DFT results

Compound, Space group, Functional, Theoretical lowest direct bandgap [eV], measured
beta-TaNO, P21/c, HSE06@PBE, 3.517, "smallest direct gap = 2.67 eV (powder, optical)"